r2SCAN+rVV10 predicts that triclinic ScSbF₆ in P1, No. 1 has a volume of 14.8 Å³/atom.
r2SCAN+U gives monoclinic La₂VO₅ in P2₁/m, No. 11 a volume of 15.3 Å³/atom.
r2SCAN predicts that CdSiN2 in I-42d has a volume of 11.8 Å³/atom.
r2SCAN predicts that alpha-KAlH₄ has a volume of 15.2 Å³/atom. In the lab, it shows a volume of 16.02 Å³/atom (diffraction).
r2SCAN gives trigonal In₁₃P₁₁S₃ in P3, No. 143 a volume of 26.2 Å³/atom.
r2SCAN+U gives monoclinic NiCoScF₇ in Cc, No. 9 a volume of 12.1 Å³/atom.
r2SCAN+rVV10 predicts that SiSe in P2221 has a volume of 23.8 Å³/atom.
r2SCAN+rVV10 gives rhombohedral NiTe₂ in R3̄m, No. 166 a volume of 23.7 Å³/atom. Experiment gives NiTe2 (P-3m1) a volume of 22.94 Å³/atom (diffraction).
r2SCAN+U predicts that CrOsO4 in Pnc2 has a volume of 10.3 Å³/atom.
r2SCAN gives tetragonal Ag₂CrSi in P4/nmm, No. 129 a volume of 14.7 Å³/atom.
r2SCAN+U gives KMgMnF6 in Cccm a volume of 13.7 Å³/atom.
r2SCAN+U gives MgCd2FeSn2O8 in C2/m a volume of 12.9 Å³/atom.